Calculated properties

Formula, Symmetry, Case, Theory, Remark, Result, measured
CsSe4TaTl2, "I-42m, tetragonal", -, optB88-vdW, -, ΔEf -0.93 eV/atom, -
CCl2La2, "P-3m1, trigonal", -, PET-OMat-S+D3(BJ) (machine-learned potential), -, G_VRH 20.22 GPa; Hill-averaged Young's modulus 51.34 GPa; second-order elastic constant C11 87.56 GPa; second-order elastic constant C12 33.40 GPa; second-order elastic constant C13 15.02 GPa; second-order elastic constant C33 50.88 GPa, -
SbAs3Se6, P21/m, -1.6% uniaxial strain along [100], rev-vdW-DF2, -, V/N 25.2 Å3/atom, -
C4H8N10O8, "P-1, triclinic", 1 GPa, rVV10, without LO-TO splitting, highest Γ-point phonon frequency 3350 1/cm, -
La2IrO5, I4/m, -, MACE-MPA-0 (machine-learned potential), -, compression modulus 122 GPa, -
BaLaP2O8, P-3m1, -, DFT-HSE06, -, density of states N(E) averaged over approximately EF ± 0.4 eV 0.690 states/eV per atom, -
CrIr6Zr, "P4/mmm, tetragonal", -, MS0, -, net magnetization 0.16 μB per atom, -
GaGeMn, "P4/nmm, tetragonal", -, DFT-PBEsol, -, net magnetization 0.57 μB per atom, saturation moment per atom 0.553 μB (Cu2Sb type)
Pt5W, "P-62m, hexagonal", -, PET-OMAD-S (machine-learned potential), -, ΔEf -0.21 eV/atom, -
BaNiS3, "P63/mmc, hexagonal", -, DFT (LDA), doubtful: it includes the strain energy of another functional's geometry, ΔEf -1.07 eV/atom, -
Ba2NiOsO6, Fm-3m, -, DFT (LDA), -, net magnetization 0.34 μB per atom, "Ba2NiOsO6 (P-3m1): saturation moment per atom 0.071 μB (powder, 5 K, SQUID isothermal magnetization)"
La4Ni3O10Zn, "P-1, triclinic", -, DFT-PBEsol, -, density of states N(E) averaged over approximately EF ± 0.4 eV 0.213 states/eV per atom; spin polarization near the Fermi level -24.31 %; max. atomic spin moment ms 1.140 Bohr magnetons, -